DyRh3Si2 (P6/mmm): theory against experiment

Volume: experiment: 15.38 Å³/atom (diffraction) | calculated: DFT (r2SCAN) 15.81 Å³/atom